Computed values

Crystal	Space group	Case	Method	Result	experiment
WMoCAl	P3m1	-	MACE-MPA-0 (machine-learned potential)	polycrystalline shear modulus in the Voigt-Reuss-Hill approximation 96.07 GPa; Young's modulus (Voigt–Reuss–Hill average) 250.6 GPa; elastic constant C11 355.6 GPa; elastic constant C12 165.8 GPa; elastic constant C13 136.8 GPa; elastic constant C33 336.4 GPa	-
YScAlN3	P3m1, trigonal	-	PBEsol	polycrystalline shear modulus in the Voigt-Reuss-Hill approximation 122.5 GPa; Young's modulus (Voigt–Reuss–Hill average) 305.8 GPa; elastic constant C11 372.1 GPa; elastic constant C12 131.4 GPa; elastic constant C13 97.66 GPa	-
zinc blende GaSb	-	-2% (001) biaxial strain	PBEsol	polycrystalline shear modulus in the Voigt-Reuss-Hill approximation 31.33 GPa; Young's modulus (Voigt–Reuss–Hill average) 79.63 GPa; strain energy 6.615 meV atom⁻¹; half-trace of the in-plane stress tensor (compression negative) -1.795 GPa; polycrystalline Poisson's ratio ν (Hill average) 0.271; polycrystalline P-wave velocity 4.177 km/s	unstrained GaSb (F-43m): shear modulus = 34.2 GPa (isotropic average of measured elastic constants), Poisson's ratio = 0.248 (isotropic average of measured elastic constants), longitudinal speed of sound = 4.26 km/s (298 K); unstrained GaSb (sphalerite, F-43m): Young's modulus = 76 GPa
Ti2TaWN2	P4mm	-	PET-OMat-S (machine-learned potential)	polycrystalline shear modulus in the Voigt-Reuss-Hill approximation 91.45 GPa; Young's modulus (Voigt–Reuss–Hill average) 239.7 GPa; elastic constant C11 371.7 GPa; elastic constant C12 217.9 GPa; elastic constant C13 147.6 GPa; elastic constant C33 228.7 GPa	-
ZnHgSe2	P-4m2	-	PET-OMAD-S (machine-learned potential)	polycrystalline shear modulus in the Voigt-Reuss-Hill approximation 20.67 GPa; Young's modulus (Voigt–Reuss–Hill average) 55.20 GPa; ω_max(Γ) of the simulation cell 203.8 cm-1; mixing energy relative to ZnSe and HgSe in the F-43m structure 13.94 meV atom⁻¹; polycrystalline Poisson's ratio ν (Hill average) 0.335; polycrystalline P-wave velocity 3.467 km/s	-
LiI	Fm-3m	-	PBEsol	polycrystalline shear modulus in the Voigt-Reuss-Hill approximation 15.07 GPa; Young's modulus (Voigt–Reuss–Hill average) 37.03 GPa; elastic constant C11 42.76 GPa; elastic constant C12 12.69 GPa; elastic constant C44 15.10 GPa; ω_max(Γ) of the simulation cell 173.1 cm-1	shear modulus = 10.89 GPa (NaCl structure, polycrystal, 298 K, Voigt-Reuss-Hill average of single-crystal constants, from single-crystal elastic constants), Young's modulus = 27.45 GPa (NaCl structure, polycrystal, 298 K, Voigt-Reuss-Hill average of single-crystal constants, from single-crystal elastic constants), C11 = 29.22 GPa (295 K, adiabatic constant), C12 = 14 GPa (300 K), C44 = 13.5 GPa (single crystal, 298 K)
In3BP4	P-43m, cubic	-	PBEsol	polycrystalline shear modulus in the Voigt-Reuss-Hill approximation 40.78 GPa; Young's modulus (Voigt–Reuss–Hill average) 105.0 GPa; ω_max(Γ) of the simulation cell 544.5 cm-1; mixing energy relative to InP and BP in the F-43m structure 201.1 meV atom⁻¹; polycrystalline Poisson's ratio ν (Hill average) 0.288; estimated Vickers hardness (empirical correlation) 6.158 GPa	-
2H-AgGaO2	-	-	PBEsol	polycrystalline shear modulus in the Voigt-Reuss-Hill approximation 49.30 GPa; Young's modulus (Voigt–Reuss–Hill average) 133.8 GPa; elastic constant C11 243.8 GPa; elastic constant C12 90.31 GPa; elastic constant C13 84.02 GPa	-
scheelite ZrGeO4	-	-	PET-OMAD-S (machine-learned potential)	polycrystalline shear modulus in the Voigt-Reuss-Hill approximation 89.52 GPa; Young's modulus (Voigt–Reuss–Hill average) 236.2 GPa; elastic constant C11 396.2 GPa; elastic constant C12 171.2 GPa; elastic constant C13 133.0 GPa; elastic constant C33 314.4 GPa	-
ThCr2Si2-type LaIr2Si2	-	-	PET-OMAD-S (machine-learned potential)	polycrystalline shear modulus in the Voigt-Reuss-Hill approximation 103.0 GPa; Young's modulus (Voigt–Reuss–Hill average) 252.7 GPa; elastic constant C11 294.5 GPa; elastic constant C12 124.8 GPa; elastic constant C13 87.32 GPa; elastic constant C33 221.9 GPa	-
zinc blende ZnS	-	-	PET-OMAD-S (machine-learned potential)	polycrystalline shear modulus in the Voigt-Reuss-Hill approximation 33.31 GPa; Young's modulus (Voigt–Reuss–Hill average) 87.15 GPa; elastic constant C11 102.4 GPa; elastic constant C12 62.40 GPa; elastic constant C44 46.89 GPa; ω_max(Γ) of the simulation cell 320.4 cm-1	shear modulus = 31.5 GPa (sphalerite, 298 K, isotropic average), Young's modulus = 74.5 GPa (Cleartran), C11 = 104 GPa (cubic, single crystal), C12 = 65.1 GPa (cubic, single crystal, 193 K), C44 = 46.2 GPa (cubic ZnS structure)
cubic SrF2	Fm-3m, cubic	-	PBEsol	polycrystalline shear modulus in the Voigt-Reuss-Hill approximation 34.68 GPa; Young's modulus (Voigt–Reuss–Hill average) 89.81 GPa; elastic constant C11 125.8 GPa; elastic constant C12 46.53 GPa; elastic constant C44 31.72 GPa	shear modulus = 34.6 GPa (300 K, Hill average of single-crystal elastic constants), Young's modulus = 89.1 GPa (300 K, Hill average of single-crystal elastic constants), C11 = 123.5 GPa (fluorite, single crystal, 300 K, ultrasonic), C12 = 45 GPa (single crystal), C44 = 30.4 GPa (single crystal)
3C-SiC	F-43m	-1.2% biaxial strain in the (001) plane	PBEsol	polycrystalline shear modulus in the Voigt-Reuss-Hill approximation 189.8 GPa; Young's modulus (Voigt–Reuss–Hill average) 448.9 GPa; strain energy 4.268 meV atom⁻¹; half-trace of the in-plane stress tensor (compression negative) -5.390 GPa; polycrystalline Poisson's ratio ν (Hill average) 0.183	unstrained SiC (F-43m): Young's modulus = 414 GPa (polycrystal, chemically vapor-deposited), Poisson's ratio = 0.2 (chemical vapour deposited); unstrained SiC (β, ZnS type, F-43m): shear modulus = 168 GPa
ordered Zn0.5Cd0.5Se	Cm, monoclinic	-	PBEsol	polycrystalline shear modulus in the Voigt-Reuss-Hill approximation 19.91 GPa; Young's modulus (Voigt–Reuss–Hill average) 53.54 GPa; ω_max(Γ) of the simulation cell 210.7 cm-1; mixing energy relative to CdSe and ZnSe in the P63mc structure 16.16 meV atom⁻¹; polycrystalline Poisson's ratio ν (Hill average) 0.345; polycrystalline P-wave velocity 3.897 km/s	-
Rb4ClF3	Pm-3m, cubic	-	PBE	polycrystalline shear modulus in the Voigt-Reuss-Hill approximation 10.82 GPa; Young's modulus (Voigt–Reuss–Hill average) 27.46 GPa; ω_max(Γ) of the simulation cell 201.9 cm-1; mixing energy relative to RbCl and RbF in the Fm-3m structure 79.94 meV atom⁻¹; polycrystalline Poisson's ratio ν (Hill average) 0.269; polycrystalline P-wave velocity 3.272 km/s	-
HfTaC2	P4/mmm, tetragonal	superlattice with a 1 + 1 repeat	PET-OMat-S (machine-learned potential)	polycrystalline shear modulus in the Voigt-Reuss-Hill approximation 193.1 GPa; Young's modulus (Voigt–Reuss–Hill average) 468.2 GPa; polycrystalline Poisson's ratio ν (Hill average) 0.212; polycrystalline P-wave velocity 6.260 km/s; speed of sound (shear waves, polycrystal) 3.783 km/s; θ_D from elastic constants 547.0 K	HfTaC2 (alloy, Fm-3m): Young's modulus = 559.3 GPa
ordered Hg0.5Zn0.5Te	P3m1, trigonal	-	PET-OMAD-S (machine-learned potential)	polycrystalline shear modulus in the Voigt-Reuss-Hill approximation 15.74 GPa; Young's modulus (Voigt–Reuss–Hill average) 42.11 GPa; elastic constant C11 63.42 GPa; elastic constant C12 35.28 GPa; elastic constant C13 27.99 GPa; elastic constant C33 80.32 GPa	-
half-Heusler VCoSn	F-43m	-	PET-OMat-S (machine-learned potential)	polycrystalline shear modulus in the Voigt-Reuss-Hill approximation 45.58 GPa; Young's modulus (Voigt–Reuss–Hill average) 123.2 GPa; elastic constant C11 241.2 GPa; elastic constant C12 86.49 GPa; elastic constant C44 31.51 GPa; polycrystalline Poisson's ratio ν (Hill average) 0.351	-
SrGaGeH	P3m1, trigonal	+3% (0001) biaxial strain	PBEsol	polycrystalline shear modulus in the Voigt-Reuss-Hill approximation 38.00 GPa; Young's modulus (Voigt–Reuss–Hill average) 87.32 GPa; elastic constant C11 112.7 GPa; elastic constant C12 19.27 GPa; elastic constant C13 17.45 GPa; elastic constant C33 57.61 GPa	-
ordered Mg0.5Cd0.5GeO3	R3, rhombohedral	-	PET-OMAD-S (machine-learned potential)	polycrystalline shear modulus in the Voigt-Reuss-Hill approximation 73.27 GPa; Young's modulus (Voigt–Reuss–Hill average) 191.3 GPa; ω_max(Γ) of the simulation cell 675.1 cm-1; mixing energy relative to CdGeO3 and MgGeO3 in the R-3 structure 12.35 meV atom⁻¹; polycrystalline Poisson's ratio ν (Hill average) 0.305; polycrystalline P-wave velocity 6.625 km/s	-
ordered Ga0.5Al0.5N	R-3m, rhombohedral	-	PBEsol	polycrystalline shear modulus in the Voigt-Reuss-Hill approximation 177.7 GPa; Young's modulus (Voigt–Reuss–Hill average) 430.3 GPa; elastic constant C11 544.3 GPa; elastic constant C12 122.2 GPa; elastic constant C13 77.44 GPa	-
CaZn2P2	P-3m1	-	PET-OMAD-S (machine-learned potential)	polycrystalline shear modulus in the Voigt-Reuss-Hill approximation 44.42 GPa; Young's modulus (Voigt–Reuss–Hill average) 110.5 GPa; elastic constant C11 150.5 GPa; elastic constant C12 39.54 GPa; elastic constant C13 39.87 GPa; elastic constant C33 113.3 GPa	-
rock salt PbTe	Fm-3m, cubic	-	PBE	polycrystalline shear modulus in the Voigt-Reuss-Hill approximation 24.40 GPa; Young's modulus (Voigt–Reuss–Hill average) 60.75 GPa; elastic constant C11 106.8 GPa; elastic constant C12 6.05 GPa; elastic constant C44 14.32 GPa	shear modulus = 21.1 GPa (300 K, from measured sound speeds, ultrasonic pulse-echo), Young's modulus = 56 GPa (cubic, polycrystal, 293 K), C11 = 105.3 GPa (single crystal, 300 K), C12 = 7.7 GPa (300 K), C44 = 13 GPa (rock salt, 300 K)
B11 ZrAg	-	-	PET-OMAD-S (machine-learned potential)	polycrystalline shear modulus in the Voigt-Reuss-Hill approximation 45.08 GPa; Young's modulus (Voigt–Reuss–Hill average) 119.0 GPa; elastic constant C11 137.7 GPa; elastic constant C12 106.0 GPa; elastic constant C13 86.92 GPa; elastic constant C33 155.3 GPa	-
rock salt HfC	-	external pressure of 4 GPa	PET-OMAD-S (machine-learned potential)	polycrystalline shear modulus in the Voigt-Reuss-Hill approximation 168.2 GPa; Young's modulus (Voigt–Reuss–Hill average) 411.4 GPa; elastic constant C11 554.9 GPa; elastic constant C12 93.53 GPa; elastic constant C44 135.9 GPa; polycrystalline Poisson's ratio ν (Hill average) 0.223	HfC (B1 NaCl, Fm-3m) at ambient pressure: C12 = 114 GPa (298 K); HfC (Fm-3m) at ambient pressure: Young's modulus = 462 GPa (polycrystal, 298 K, C/Hf 0.967, adjusted to zero porosity), C11 = 500 GPa, C44 = 180 GPa, Poisson's ratio = 0.18 (298 K); HfC (rock salt, Fm-3m) at ambient pressure: shear modulus = 179 GPa
NaNO2	Imm2, orthorhombic	+1.5% [010]/[100] shear strain	PBEsol	polycrystalline shear modulus in the Voigt-Reuss-Hill approximation 11.55 GPa; Young's modulus (Voigt–Reuss–Hill average) 30.29 GPa; strain energy 0.095 meV atom⁻¹; tangential stress 0.159 GPa; polycrystalline Poisson's ratio ν (Hill average) 0.311	-
Ti2RuCu	P4/mmm	-	SevenNet-l3i5 (machine-learned potential)	polycrystalline shear modulus in the Voigt-Reuss-Hill approximation 48.16 GPa; Young's modulus (Voigt–Reuss–Hill average) 131.9 GPa; elastic constant C11 230.1 GPa; elastic constant C12 142.3 GPa; elastic constant C13 148.0 GPa; elastic constant C33 188.8 GPa	-
wurtzite HgTe	P63mc	-	LDA	polycrystalline shear modulus in the Voigt-Reuss-Hill approximation 14.25 GPa; Young's modulus (Voigt–Reuss–Hill average) 38.87 GPa; elastic constant C11 67.64 GPa; elastic constant C12 41.07 GPa; elastic constant C13 32.49 GPa; elastic constant C33 80.14 GPa	HgTe (F-43m): shear modulus = 14.7 GPa, Young's modulus = 39.4 GPa (290 K, Hill average from single-crystal stiffnesses)
rhombohedral perovskite KO3Nb	-	-	PBEsol	polycrystalline shear modulus in the Voigt-Reuss-Hill approximation 48.76 GPa; Young's modulus (Voigt–Reuss–Hill average) 130.4 GPa; elastic constant C11 240.3 GPa; elastic constant C12 95.79 GPa; elastic constant C13 72.94 GPa	-
TiWMoNi	F-43m	-	MACE-MPA-0 (machine-learned potential)	polycrystalline shear modulus in the Voigt-Reuss-Hill approximation 62.94 GPa; Young's modulus (Voigt–Reuss–Hill average) 172.0 GPa; elastic constant C11 272.7 GPa; elastic constant C12 185.7 GPa; elastic constant C44 80.63 GPa; polycrystalline Poisson's ratio ν (Hill average) 0.366	-
TlCl	Fm-3m	on the lattice of CsCl	r²SCAN	polycrystalline shear modulus in the Voigt-Reuss-Hill approximation 2.76 GPa; Young's modulus (Voigt–Reuss–Hill average) 6.80 GPa; elastic constant C11 5.53 GPa; elastic constant C12 3.58 GPa; elastic constant C44 5.36 GPa	unstrained TlCl (Pm-3m): shear modulus = 9 GPa, Young's modulus = 24 GPa
CoAgAl2	Fm-3m	-	PET-OMat-S (machine-learned potential)	polycrystalline shear modulus in the Voigt-Reuss-Hill approximation 39.71 GPa; Young's modulus (Voigt–Reuss–Hill average) 108.0 GPa; elastic constant C11 151.4 GPa; elastic constant C12 118.0 GPa; elastic constant C44 70.00 GPa; polycrystalline Poisson's ratio ν (Hill average) 0.360	-